First-principles data

GeSc2SeTe3, sheet by rev-vdW-DF2 → mean 2D Young's modulus 89.16 N/m
GeSi₂N₄ (Imma), -2.4% biaxial (001) strain at constant perpendicular cell length by MACE-MPA-0 (machine-learned potential) → E_strain 24.04 meV per atom, average of the two in-plane principal stresses (tension taken as positive) -18.72 GPa
Re₃Te₂Se₂Br, atomically thin sheet by HSE06@PBE → ionization potential 6.25 eV
Cs₄Fe₃CoF₁₂ (R3̄m) by PBE+U → computed E_CBM − E_VBM over the mesh k-points only (may exceed the true Eg, taken as 0 if below 0.1 eV) 2.31 eV
PbSiAs₂ (R3m) by PET-OMAD-S (machine-learned potential) (remark: doubtful: it includes the strain energy of another functional's geometry) → E_form 0.10 eV per atom
ordered Sc₀.₅Al₀.₅N (C2/m), -0.8% isotropic strain within the (010) plane by CHGNet 0.3.0 (machine-learned potential) → V/N 10.0 Å³ per atom
ordered In₀.₅Al₀.₅Sb (P3m1) by PBEsol → V/N 31.6 Å³ per atom
Ru₃PtRh₂ (P3m1) by LDA → DOS(EF) 1.158 states/eV per atom
Ba₂ScTaO₆ (Pmm2) by HSEsol → computed bandgap 2.40 eV [measured: Ba2ScTaO6 (Fm-3m): band gap 4.66 eV (powder, diffuse reflectance)]
CaSrO4 (I422), -1.5% uniaxial strain along [001] by vdW-DF2 (remark: without LO-TO splitting) → maximum zone-center phonon frequency (no LO-TO splitting) 741 cm⁻¹
Sr₂RuSnO₆ (I4/m), [001] axis strained uniaxially by +0.8% by PBE → V/N 13.2 Å³ per atom
SbFeO₃ (R3c) by PBEsol (remark: doubtful) → effective mass of electrons 4.96 m0
tetragonal rutile stannic oxide, +1.5% strain along [001], no Poisson relaxation by CHGNet 0.3.0+D3(BJ) (machine-learned potential) (remark: without LO-TO splitting) → maximum zone-center phonon frequency (no LO-TO splitting) 669 cm⁻¹ [measured: unstrained SnO2 (rutile, P42/mnm): highest zone-centre phonon 779.5 cm⁻¹ (powder, 80 K, Raman spectroscopy)]
FeCoPtNi (Pmmm) by r2SCAN → density of states within about 0.2 eV of the Fermi energy 0.470 states/eV per atom, average vF 4.712 10⁵ m/s, degree of spin polarisation around EF -36.04 %, maximum local spin moment 3.128 μB
ordered GaP₀.₅As₀.₅ (P4̄m2), +0.5% isotropic strain within the (100) plane by MACE-MPA-0 (machine-learned potential) → V/N 22.4 Å³ per atom
HfTaCN (P4/mmm) by PBE → V/N 11.5 Å³ per atom
BaMg2Bi2 (P-3m1) by PET-OMat-S (machine-learned potential) (remark: without LO-TO splitting) → maximum zone-center phonon frequency (no LO-TO splitting) 219 cm⁻¹
ordered Si₁.₅Ge₀.₅C (I4̄m2) by PBEsol+D3 → density of states within about 0.2 eV of the Fermi energy 0.195 states/eV per atom
6H-SiC (P63mc), +1.5% uniaxial strain along [0001] by PBEsol (remark: doubtful: the k-points may have missed a band edge, or a crossing of bands) → effective mass of electrons 0.50 m0 [measured: unstrained SiC (6H, P63mc): electron mass 0.61 m_e]
GeAsSe, sheet, +2% uniaxial strain in its plane, at right angles to a shortest lattice vector, other dimensions held by SevenNet-l3i5 (machine-learned potential) → lowest zone-centre optic mode frequency (negative when imaginary) 20.29 cm⁻¹
GdScO3 (Pnma), +1.6% uniaxial strain along [010] by PET-OMat-S (machine-learned potential) → E_strain 1.577 meV per atom, uniaxial stress (tension positive) 2.400 GPa
bismuth selenochloride (Pnma), under +3.38% shear between [010] and [001] by PBE+D3(BJ) → hole conductivity effective mass (directional harmonic mean) 1.067 m0, E_strain 2.007 meV per atom, shear component of the stress tensor 0.683 GPa
Sr₂Ca₂Bi₂O (Imm2) by r2SCAN → lowest zone-centre optic mode frequency (negative when imaginary) 50.54 cm⁻¹
ordered AlTe₀.₅Se₀.₅ (R3m) by MACE-MPA-0+D3(BJ) (machine-learned potential) → V/N 27.2 Å³ per atom
Al4NP2As (R3m) by PET-MAD-S 1.6 (machine-learned potential) → Hill shear modulus 46.10 GPa, Young's modulus (Voigt–Reuss–Hill average) 118.4 GPa, C11 144.4 GPa, C12 69.36 GPa, C13 46.55 GPa, C33 213.8 GPa
hcp Sn (P63/mmc) by WC (remark: doubtful) → average vF 12.18 10⁵ m/s
ordered SrTi₀.₅Hf₀.₅O₃ (Amm2) by MACE-MPA-0 (machine-learned potential) → Hill shear modulus 78.67 GPa, Young's modulus (Voigt–Reuss–Hill average) 197.4 GPa, Poisson's ratio (Hill) 0.255, longitudinal wave velocity of the polycrystalline aggregate 6.236 km/s, transverse acoustic velocity vT in polycrystalline form 3.577 km/s, θD from elastic constants 497.6 K
ScZnInO₄ (R3m), +2% isotropic strain within the (0001) plane by PBE → E_strain 8.770 meV per atom, average of the two in-plane principal stresses (tension taken as positive) 5.387 GPa
Cr₃Se₄ (C2/m), ferromagnetic configuration by PBEsol → lattice parameter along the a axis 12.94 Å, unit-cell parameter b 3.591 Å, length of lattice vector c 6.302 Å, theoretical density 6.022 g/cm^3, average nearest-neighbor distance ⟨dNN⟩ 2.496 Å, conventional unit-cell parameter β 117.3 ° [measured: Cr3Se4 (C2/m): b = 3.607 Å (diffraction, on the paper's own axes); Cr3Se4 (monoclinic, NiAs-related, C2/m): density 5.818 g/cm³ (X-ray density, X-ray diffraction)]
BiSbTe₃ (R3m) by B3PW91 → computed bandgap 0.64 eV
ordered Zr₀.₅Ti₀.₅Mo₂N₃ (P3̄m1) by PBE → V/N 10.4 Å³ per atom
ScInGa2O6 (P3m1), +0.5% biaxial strain in the (0001) plane by PBEsol → strain component in the direction normal to (0001) -0.384 %